Crystal & Space group & Case & Theory & Remark & Result & measured \\
\hline
CsLiCu2Br4 & I222 & - & HSE06 & - & calculated smallest direct gap 4.278 eV & - \\
Au5Ag6Sn & Immm & neutral Au-on-Ag antisite (next to 4 Ag, 6 Au and 2 Sn), 36-atom cell & LDA & - & density of states within about 0.4 eV of the Fermi level 0.286 states/eV per atom & - \\
CdCl2-type cadmium bromide & No. 166 & two-dimensional (2D) nanosheet, 3L & PBEsol+D3 & - & electron affinity 4.40 eV & - \\
SrMn2F6 & P-31m & (10-11) surface, 3.5 Å film & optB88-vdW & doubtful: it includes the strain energy of another functional's geometry & surface energy 0.66 J/m² & - \\
(10$\bar{1}$1)-oriented rhombohedral VMo$_6$ surface & No. 166 & d$_{slab}$ = 3.7 Å & SevenNet-0 (machine-learned potential) & - & surface energy 3.10 J/m² & - \\
SrAu$_4$ZnIn & - & (100) thin film, t ≈ 7 Å, outermost Au atoms replaced with Cu & PBEsol & - & mean distance to the nearest neighbour 2.623 Å; height between the outermost atoms 5.519 Å; distance from a replaced site to the nearest atom of the rest of the film 2.521 Å & - \\
Ba2CdTeO6 & Fm-3m & (110) surface, 11.8 Å film & PBEsol & - & calculated smallest direct gap 0.921 eV & bulk Ba2CdTeO6 (I4/m): band gap 3.3 eV (powder, diffuse reflectance) \\
tetragonal YSeF (yttrium fluoroselenide) & No. 129 & - & SevenNet-0 (machine-learned potential) & - & shear modulus (Hill average) 38.53 GPa; Young's modulus (Hill average) 100.7 GPa; elastic constant C11 138.4 GPa; elastic constant C12 64.94 GPa; elastic constant C13 64.48 GPa; elastic constant C33 117.0 GPa & - \\
(110)-oriented monoclinic Sc$_4$TiO$_4$Se$_4$ surface & No. 12 & d$_{slab}$ = 10.1 Å & AM05 & - & ionization potential 5.38 eV & - \\
tetragonal Pt$_2$Ge & No. 139 & neutral O interstitial defect, Ge-rich limit, 24-atom supercell & PBEsol & - & formation energy 0.86 eV & - \\
monoclinic Zr$_3$CoSi$_3$ & No. 12 & Ta substituting for Zr (7-fold site), 1 out of 18 & PBEsol & - & density of states within about 0.4 eV of the Fermi level 0.545 states/eV per atom & - \\
CoPt & P4/nmm & (100) surface, 10.7 Å film & PET-OMat-S (machine-learned potential) & - & surface energy 2.17 J/m² & - \\